Simulation summary

- intermetallic In2CuAu3Sn3 (No. 156): r²SCAN+rVV10 E_f -0.12 eV atom⁻¹
- WMoS3Se, sheet, +1% uniaxial strain in its plane, at right angles to a shortest lattice vector: PBEsol wavenumber of the lowest-lying optical phonon at the Brillouin zone centre (negative if imaginary) 124.3 cm^-1
- C6H12Se2 (No. 2): DD-RSH-CAM calculated E_gap 4.40 eV
- Ga2 S7 Si2 (No. 12): PBEsol polycrystalline shear wave velocity 2.208 km/s, elastic-constant Debye temperature T_D 267.9 K
- Hf4CrN5 (hafnium chromium nitride) (No. 166): r2SCAN E_f -1.74 eV atom⁻¹
- Cd2Hg3S3Se2 (R-3m): r2SCAN atomic volume 21.9 A^3/atom
- Ca2 Sb2 Se1 Sr2 (No. 139): MACE-MPA-0 (machine-learned potential) wavenumber of the lowest-lying optical phonon at the Brillouin zone centre (negative if imaginary) 26.70 cm^-1
- intermetallic YPd2Al3 (No. 191): LDA (remark: doubtful: it includes the strain energy of another functional's geometry) E_f -0.88 eV atom⁻¹
- Ca1 Pd2 Si2 Sn4 Sr1 (No. 5): r2SCAN E_f -0.35 eV atom⁻¹
- Cs3NaAu2Sb2 (cesium sodium gold antimonide) (No. 6): r2SCAN E_f -0.58 eV atom⁻¹
- bismuth telluride (Bi2Te3) (No. 167): MACE-MPA-0 (machine-learned potential) atomic volume 38.5 A^3/atom [lab value: Bi2Te3 (R-3m): volume 33.87 Å³/atom (diffraction)]
- Co2NiPd (P21/m): PBEsol total magnetic moment per atom 1.11 μB per atom
- intermetallic Zr4Co5Ag3Sn4 (No. 215): HSE06 calculated E_gap 0.00 eV
- Mn3Ge (manganese germanide) (No. 221), +3% uniaxial strain along [001]: LDA calculated E_gap 0.00 eV [lab value: unstrained Mn3Ge (phase not stated): band gap 0 eV (a metal, no gap)]
- In1 Sb1 Se2 (No. 12): r2SCAN atomic volume 30.5 A^3/atom
- intermetallic Ru4Ir3RhCo2 (No. 5): optB88-vdW+SOC DOS near E_F (about ±0.2 eV) 1.026 states/eV per atom, maximum atom-resolved spin moment 0.414 μ_B, largest orbital moment magnitude on any atom 0.017 μ_B
- Al1 In4 N3 Sb2 (No. 44): HSE06 DOS near E_F (about ±0.2 eV) 0.143 states/eV per atom
- AuZnI3 (C2/m): r²SCAN+rVV10 (remark: doubtful: the cell's symmetry or starting geometry may have kept it from a lower structure) energy at which optical absorption first reaches 10 per micrometre 2.104 eV, reflectance (589 nm) 23.27 %, n(589 nm) 2.773, extinction coefficient k at 589 nm 0.469, n(193 nm) 2.108, extinction coefficient k at 193 nm 1.481
- C1 Pb2 Si1 (No. 160): PBEsol DOS near E_F (about ±0.2 eV) 0.319 states/eV per atom
- intermetallic Cd2CoSn (No. 194): PBEsol DOS near E_F (about ±0.2 eV) 0.358 states/eV per atom
- intermetallic RuCu3Al6 (No. 156): PET-OMat-S (machine-learned potential) polycrystalline shear modulus in the Voigt-Reuss-Hill approximation 62.10 GPa, E_Hill 157.3 GPa, elastic stiffness c11 190.9 GPa, elastic stiffness c12 84.57 GPa, elastic stiffness c13 53.00 GPa, elastic stiffness c33 250.8 GPa
- double perovskite Ba2UZnO6: r2SCAN static dielectric constant κ 21.5
- La3Al15Zr5O37 (lanthanum aluminum zirconium oxide) (No. 9): MACE-MPA-0 (machine-learned potential) atomic volume 11.5 A^3/atom
- BiAlO3 (bismuth aluminum oxide) (No. 54): HSE06 atomic volume 13.4 A^3/atom
- C6H4BrNO3 (P21/c): r²SCAN+rVV10 atomic volume 11.6 A^3/atom [lab value: volume 12.58 Å³/atom (293 K, diffraction)]
- Cs4Ca4AsPSb2 (Aem2): r2SCAN (remark: doubtful: two programs disagree under PBEsol) conduction-band effective mass 0.53 mₑ
- intermetallic Ti3Pd5 (No. 123), -2.4% uniaxial strain along [100]: MS2 calculated E_gap 0.00 eV
- As2 P1 Sb1 Si2 Sn2 (No. 5): r2SCAN DOS near E_F (about ±0.2 eV) 0.133 states/eV per atom
- MgZr4N5 (Immm): PET-MAD-S 1.6 (machine-learned potential) polycrystalline shear modulus in the Voigt-Reuss-Hill approximation 146.3 GPa, E_Hill 358.0 GPa, Voigt-Reuss-Hill Poisson ratio ν_VRH 0.223, longitudinal wave speed c_L in a polycrystal 7.973 km/s, polycrystalline shear wave velocity 4.759 km/s, elastic-constant Debye temperature T_D 688.8 K
- intermetallic TiAg (No. 221): PBEsol ρ 7.658 g/cm^3, mean nearest-neighbor separation 2.799 Å, unit-cell edge length a 3.232 Å, minimum Ag–neighbor distance d_min 2.799 Å
- cubic CsPbBr3 (Pm-3m): HSE06 ρ 4.546 g/cm^3, mean nearest-neighbor separation 3.227 Å, unit-cell edge length a 5.961 Å, minimum Pb–neighbor distance d_min 2.980 Å [lab value: a = 5.874 Å (perovskite, high-temperature form); CsPbBr3 (orthorhombic, Pnma): density 4.86 g/cm³]
- ordered Sr0.8Ca0.2O (No. 87): rigid-ion Morse (force field) incompressibility 82 GPa